r²SCAN, harmonic run on calcite-type InBO3 in R-3c finished: lowest optical phonon at Γ (negative if imaginary) by r2SCAN = 155 cm⁻¹, highest phonon at Γ without the LO shift by r2SCAN = 1239 cm⁻¹, lowest phonon among the waves that double the cell (negative if imaginary) by r2SCAN = 91 cm⁻¹, most imaginary phonon (negative, or 0 if there is none) by r2SCAN = 0 cm⁻¹, top of the phonon spectrum by r2SCAN = 1389 cm⁻¹, mean phonon frequency by r2SCAN = 524 cm⁻¹
r²SCAN, harmonic run on LiTa11Si24 in C2, element: Li finished: lowest optical phonon at Γ (negative if imaginary) by r2SCAN = 107 cm⁻¹, highest phonon at Γ without the LO shift by r2SCAN = 463 cm⁻¹, lowest phonon among the waves that double the cell (negative if imaginary) by r2SCAN = 71 cm⁻¹, most imaginary phonon (negative, or 0 if there is none) by r2SCAN = 0 cm⁻¹, top of the phonon spectrum by r2SCAN = 463 cm⁻¹, mean phonon frequency by r2SCAN = 259 cm⁻¹
r²SCAN, harmonic run on Cu3InO6 in R-3 finished: lowest optical phonon at Γ (negative if imaginary) by r2SCAN = 89 cm⁻¹, highest phonon at Γ without the LO shift by r2SCAN = 680 cm⁻¹, lowest phonon among the waves that double the cell (negative if imaginary) by r2SCAN = 68 cm⁻¹, most imaginary phonon (negative, or 0 if there is none) by r2SCAN = 0 cm⁻¹, top of the phonon spectrum by r2SCAN = 680 cm⁻¹, mean phonon frequency by r2SCAN = 356 cm⁻¹
r²SCAN, harmonic run on hexagonal Ni2Si finished: lowest optical phonon at Γ (negative if imaginary) by r2SCAN = 121 cm⁻¹, highest phonon at Γ without the LO shift by r2SCAN = 409 cm⁻¹, lowest phonon among the waves that double the cell (negative if imaginary) by r2SCAN = -71 cm⁻¹, most imaginary phonon (negative, or 0 if there is none) by r2SCAN = -71 cm⁻¹, top of the phonon spectrum by r2SCAN = 421 cm⁻¹
r²SCAN, harmonic run on Y2Ge3 in P-1 finished: lowest optical phonon at Γ (negative if imaginary) by r2SCAN = 67 cm⁻¹, highest phonon at Γ without the LO shift by r2SCAN = 240 cm⁻¹, lowest phonon among the waves that double the cell (negative if imaginary) by r2SCAN = 33 cm⁻¹, most imaginary phonon (negative, or 0 if there is none) by r2SCAN = 0 cm⁻¹, top of the phonon spectrum by r2SCAN = 242 cm⁻¹, mean phonon frequency by r2SCAN = 143 cm⁻¹
r²SCAN, harmonic run on NbReSi in Ima2 finished: lowest optical phonon at Γ (negative if imaginary) by r2SCAN = 25 cm⁻¹, highest phonon at Γ without the LO shift by r2SCAN = 490 cm⁻¹, lowest phonon among the waves that double the cell (negative if imaginary) by r2SCAN = -33 cm⁻¹, most imaginary phonon (negative, or 0 if there is none) by r2SCAN = -33 cm⁻¹, top of the phonon spectrum by r2SCAN = 491 cm⁻¹
r²SCAN, harmonic run on K2TeO4 in I4/mmm finished: lowest optical phonon at Γ (negative if imaginary) by r2SCAN = 137 cm⁻¹, highest phonon at Γ without the LO shift by r2SCAN = 728 cm⁻¹, lowest phonon among the waves that double the cell (negative if imaginary) by r2SCAN = -57 cm⁻¹, most imaginary phonon (negative, or 0 if there is none) by r2SCAN = -57 cm⁻¹, top of the phonon spectrum by r2SCAN = 795 cm⁻¹
r²SCAN+rVV10, harmonic run on full-Heusler Ni2TiSn finished: lowest optical phonon at Γ (negative if imaginary) by r2SCAN = 118 cm⁻¹, highest phonon at Γ without the LO shift by r2SCAN = 226 cm⁻¹, lowest phonon among the waves that double the cell (negative if imaginary) by r2SCAN = -14 cm⁻¹, most imaginary phonon (negative, or 0 if there is none) by r2SCAN = -14 cm⁻¹, top of the phonon spectrum by r2SCAN = 257 cm⁻¹
r²SCAN, harmonic run on CuMg3O4 in I4/mcm finished: lowest optical phonon at Γ (negative if imaginary) by r2SCAN = 175 cm⁻¹, highest phonon at Γ without the LO shift by r2SCAN = 560 cm⁻¹, lowest phonon among the waves that double the cell (negative if imaginary) by r2SCAN = 143 cm⁻¹, most imaginary phonon (negative, or 0 if there is none) by r2SCAN = 0 cm⁻¹, top of the phonon spectrum by r2SCAN = 614 cm⁻¹, mean phonon frequency by r2SCAN = 367 cm⁻¹
r²SCAN, harmonic run on Y3Fe2Ge7 in Cmmm finished: lowest optical phonon at Γ (negative if imaginary) by r2SCAN = 47 cm⁻¹, highest phonon at Γ without the LO shift by r2SCAN = 323 cm⁻¹, lowest phonon among the waves that double the cell (negative if imaginary) by r2SCAN = -54 cm⁻¹, most imaginary phonon (negative, or 0 if there is none) by r2SCAN = -54 cm⁻¹, top of the phonon spectrum by r2SCAN = 326 cm⁻¹
r²SCAN, harmonic run on half-Heusler ZrRhSb finished: lowest optical phonon at Γ (negative if imaginary) by r2SCAN = 184 cm⁻¹, highest phonon at Γ without the LO shift by r2SCAN = 207 cm⁻¹, lowest phonon among the waves that double the cell (negative if imaginary) by r2SCAN = 104 cm⁻¹, most imaginary phonon (negative, or 0 if there is none) by r2SCAN = 0 cm⁻¹, top of the phonon spectrum by r2SCAN = 246 cm⁻¹, mean phonon frequency by r2SCAN = 165 cm⁻¹
r²SCAN, harmonic run on Sr3GaN3 in P63/m finished: lowest optical phonon at Γ (negative if imaginary) by r2SCAN = 104 cm⁻¹, highest phonon at Γ without the LO shift by r2SCAN = 593 cm⁻¹, lowest phonon among the waves that double the cell (negative if imaginary) by r2SCAN = 56 cm⁻¹, most imaginary phonon (negative, or 0 if there is none) by r2SCAN = 0 cm⁻¹, top of the phonon spectrum by r2SCAN = 615 cm⁻¹, mean phonon frequency by r2SCAN = 257 cm⁻¹
r²SCAN, harmonic run on BeGeN2 in Pna21 finished: lowest optical phonon at Γ (negative if imaginary) by r2SCAN = 183 cm⁻¹, highest phonon at Γ without the LO shift by r2SCAN = 824 cm⁻¹, lowest phonon among the waves that double the cell (negative if imaginary) by r2SCAN = 139 cm⁻¹, most imaginary phonon (negative, or 0 if there is none) by r2SCAN = 0 cm⁻¹, top of the phonon spectrum by r2SCAN = 933 cm⁻¹, mean phonon frequency by r2SCAN = 545 cm⁻¹
r²SCAN, harmonic run on Hg2ZnO3 in Cmc21 finished: lowest optical phonon at Γ (negative if imaginary) by r2SCAN = 33 cm⁻¹, highest phonon at Γ without the LO shift by r2SCAN = 522 cm⁻¹, lowest phonon among the waves that double the cell (negative if imaginary) by r2SCAN = -12 cm⁻¹, most imaginary phonon (negative, or 0 if there is none) by r2SCAN = -12 cm⁻¹, top of the phonon spectrum by r2SCAN = 524 cm⁻¹
r²SCAN, harmonic run on TaV2C in Cmcm finished: lowest optical phonon at Γ (negative if imaginary) by r2SCAN = 133 cm⁻¹, highest phonon at Γ without the LO shift by r2SCAN = 576 cm⁻¹, lowest phonon among the waves that double the cell (negative if imaginary) by r2SCAN = 94 cm⁻¹, most imaginary phonon (negative, or 0 if there is none) by r2SCAN = 0 cm⁻¹, top of the phonon spectrum by r2SCAN = 589 cm⁻¹, mean phonon frequency by r2SCAN = 314 cm⁻¹
r²SCAN+rVV10, harmonic run on Mg6Se5S in C2/m finished: lowest optical phonon at Γ (negative if imaginary) by r2SCAN = 110 cm⁻¹, highest phonon at Γ without the LO shift by r2SCAN = 342 cm⁻¹, lowest phonon among the waves that double the cell (negative if imaginary) by r2SCAN = 78 cm⁻¹, most imaginary phonon (negative, or 0 if there is none) by r2SCAN = 0 cm⁻¹, top of the phonon spectrum by r2SCAN = 344 cm⁻¹, mean phonon frequency by r2SCAN = 179 cm⁻¹
r²SCAN+rVV10, harmonic run on orthorhombic GeS2 finished: lowest optical phonon at Γ (negative if imaginary) by r2SCAN = 37 cm⁻¹, highest phonon at Γ without the LO shift by r2SCAN = 434 cm⁻¹, lowest phonon among the waves that double the cell (negative if imaginary) by r2SCAN = 17 cm⁻¹, most imaginary phonon (negative, or 0 if there is none) by r2SCAN = 0 cm⁻¹, top of the phonon spectrum by r2SCAN = 442 cm⁻¹, mean phonon frequency by r2SCAN = 236 cm⁻¹
r²SCAN, harmonic run on TaPd in P4/nmm finished: lowest optical phonon at Γ (negative if imaginary) by r2SCAN = 135 cm⁻¹, highest phonon at Γ without the LO shift by r2SCAN = 198 cm⁻¹, lowest phonon among the waves that double the cell (negative if imaginary) by r2SCAN = 55 cm⁻¹, most imaginary phonon (negative, or 0 if there is none) by r2SCAN = 0 cm⁻¹, top of the phonon spectrum by r2SCAN = 211 cm⁻¹, mean phonon frequency by r2SCAN = 138 cm⁻¹
r²SCAN+rVV10, harmonic run on CdInAsS in R3m finished: lowest optical phonon at Γ (negative if imaginary) by r2SCAN = 41 cm⁻¹, highest phonon at Γ without the LO shift by r2SCAN = 278 cm⁻¹, lowest phonon among the waves that double the cell (negative if imaginary) by r2SCAN = 31 cm⁻¹, top of the phonon spectrum by r2SCAN = 314 cm⁻¹, mean phonon frequency by r2SCAN = 159 cm⁻¹, ratio of the lowest phonon gap's upper edge to its lower (1 if there is no gap) by r2SCAN = 1.24
r²SCAN+rVV10, harmonic run on In2VTe4 in P-3m1 finished: lowest optical phonon at Γ (negative if imaginary) by r2SCAN = 25 cm⁻¹, highest phonon at Γ without the LO shift by r2SCAN = 217 cm⁻¹, lowest phonon among the waves that double the cell (negative if imaginary) by r2SCAN = 12 cm⁻¹, most imaginary phonon (negative, or 0 if there is none) by r2SCAN = 0 cm⁻¹, top of the phonon spectrum by r2SCAN = 217 cm⁻¹, mean phonon frequency by r2SCAN = 119 cm⁻¹
r²SCAN, harmonic run on Al5C3N in P6_3/mmc finished: lowest optical phonon at Γ (negative if imaginary) by r2SCAN = 91 cm⁻¹, highest phonon at Γ without the LO shift by r2SCAN = 860 cm⁻¹, lowest phonon among the waves that double the cell (negative if imaginary) by r2SCAN = 52 cm⁻¹, most imaginary phonon (negative, or 0 if there is none) by r2SCAN = 0 cm⁻¹, top of the phonon spectrum by r2SCAN = 893 cm⁻¹, mean phonon frequency by r2SCAN = 481 cm⁻¹ [experimental value: Al5C3N (P63mc): highest zone-centre phonon = 855 cm⁻¹ (powder, Raman backscattering)]
r²SCAN+rVV10, harmonic run on LaAl4 in I4/mmm finished: lowest optical phonon at Γ (negative if imaginary) by r2SCAN = 112 cm⁻¹, highest phonon at Γ without the LO shift by r2SCAN = 374 cm⁻¹, lowest phonon among the waves that double the cell (negative if imaginary) by r2SCAN = 44 cm⁻¹, most imaginary phonon (negative, or 0 if there is none) by r2SCAN = 0 cm⁻¹, top of the phonon spectrum by r2SCAN = 391 cm⁻¹, mean phonon frequency by r2SCAN = 210 cm⁻¹
r²SCAN, harmonic run on CaHfN2 in R-3m finished: lowest optical phonon at Γ (negative if imaginary) by r2SCAN = 129 cm⁻¹, highest phonon at Γ without the LO shift by r2SCAN = 633 cm⁻¹, lowest phonon among the waves that double the cell (negative if imaginary) by r2SCAN = 63 cm⁻¹, most imaginary phonon (negative, or 0 if there is none) by r2SCAN = 0 cm⁻¹, top of the phonon spectrum by r2SCAN = 650 cm⁻¹, mean phonon frequency by r2SCAN = 333 cm⁻¹
r²SCAN, harmonic run on Mo5Ge3 in I4/mcm finished: lowest optical phonon at Γ (negative if imaginary) by r2SCAN = 106 cm⁻¹, highest phonon at Γ without the LO shift by r2SCAN = 326 cm⁻¹, lowest phonon among the waves that double the cell (negative if imaginary) by r2SCAN = 64 cm⁻¹, most imaginary phonon (negative, or 0 if there is none) by r2SCAN = 0 cm⁻¹, top of the phonon spectrum by r2SCAN = 326 cm⁻¹, mean phonon frequency by r2SCAN = 185 cm⁻¹
r²SCAN, harmonic run on LuAgPb in P-62m finished: lowest optical phonon at Γ (negative if imaginary) by r2SCAN = 12 cm⁻¹, highest phonon at Γ without the LO shift by r2SCAN = 142 cm⁻¹, lowest phonon among the waves that double the cell (negative if imaginary) by r2SCAN = -14 cm⁻¹, most imaginary phonon (negative, or 0 if there is none) by r2SCAN = -14 cm⁻¹, top of the phonon spectrum by r2SCAN = 160 cm⁻¹
r²SCAN, harmonic run on CaAl2O4 in P21 finished: lowest optical phonon at Γ (negative if imaginary) by r2SCAN = 90 cm⁻¹, highest phonon at Γ without the LO shift by r2SCAN = 895 cm⁻¹, lowest phonon among the waves that double the cell (negative if imaginary) by r2SCAN = 53 cm⁻¹, most imaginary phonon (negative, or 0 if there is none) by r2SCAN = 0 cm⁻¹, top of the phonon spectrum by r2SCAN = 941 cm⁻¹, mean phonon frequency by r2SCAN = 441 cm⁻¹
r²SCAN, harmonic run on ScNi in Pm-3m finished: lowest optical phonon at Γ (negative if imaginary) by r2SCAN = 201 cm⁻¹, highest phonon at Γ without the LO shift by r2SCAN = 201 cm⁻¹, lowest phonon among the waves that double the cell (negative if imaginary) by r2SCAN = 80 cm⁻¹, most imaginary phonon (negative, or 0 if there is none) by r2SCAN = 0 cm⁻¹, top of the phonon spectrum by r2SCAN = 287 cm⁻¹, mean phonon frequency by r2SCAN = 161 cm⁻¹
r²SCAN, harmonic run on CaLa2Bi2 in P4/mbm finished: lowest optical phonon at Γ (negative if imaginary) by r2SCAN = 55 cm⁻¹, highest phonon at Γ without the LO shift by r2SCAN = 163 cm⁻¹, lowest phonon among the waves that double the cell (negative if imaginary) by r2SCAN = 38 cm⁻¹, most imaginary phonon (negative, or 0 if there is none) by r2SCAN = 0 cm⁻¹, top of the phonon spectrum by r2SCAN = 175 cm⁻¹, mean phonon frequency by r2SCAN = 96 cm⁻¹
harmonic phonons (r²SCAN, with PBEsol+U's Born charges) run on Cu2InO4 in I4_1/a finished: lowest optical phonon at Γ (negative if imaginary) by r2SCAN = 121 cm⁻¹, highest phonon at Γ without the LO shift by r2SCAN = 671 cm⁻¹, lowest phonon among the waves that double the cell (negative if imaginary) by r2SCAN = 72 cm⁻¹, most imaginary phonon (negative, or 0 if there is none) by r2SCAN = 0 cm⁻¹, top of the phonon spectrum by r2SCAN = 673 cm⁻¹, mean phonon frequency by r2SCAN = 352 cm⁻¹
r²SCAN, harmonic run on MgTiN2 in R-3m finished: lowest optical phonon at Γ (negative if imaginary) by r2SCAN = -49 cm⁻¹, highest phonon at Γ without the LO shift by r2SCAN = 697 cm⁻¹, lowest phonon among the waves that double the cell (negative if imaginary) by r2SCAN = -99 cm⁻¹, most imaginary phonon (negative, or 0 if there is none) by r2SCAN = -99 cm⁻¹, top of the phonon spectrum by r2SCAN = 722 cm⁻¹
r²SCAN, harmonic run on CrB-type YGe in Cmcm finished: lowest optical phonon at Γ (negative if imaginary) by r2SCAN = 111 cm⁻¹, highest phonon at Γ without the LO shift by r2SCAN = 208 cm⁻¹, lowest phonon among the waves that double the cell (negative if imaginary) by r2SCAN = 63 cm⁻¹, most imaginary phonon (negative, or 0 if there is none) by r2SCAN = 0 cm⁻¹, top of the phonon spectrum by r2SCAN = 215 cm⁻¹, mean phonon frequency by r2SCAN = 148 cm⁻¹
r²SCAN+rVV10, harmonic run on YB12 in Fm-3m finished: lowest optical phonon at Γ (negative if imaginary) by r2SCAN = 191 cm⁻¹, highest phonon at Γ without the LO shift by r2SCAN = 1058 cm⁻¹, lowest phonon among the waves that double the cell (negative if imaginary) by r2SCAN = 181 cm⁻¹, most imaginary phonon (negative, or 0 if there is none) by r2SCAN = 0 cm⁻¹, top of the phonon spectrum by r2SCAN = 1058 cm⁻¹, mean phonon frequency by r2SCAN = 631 cm⁻¹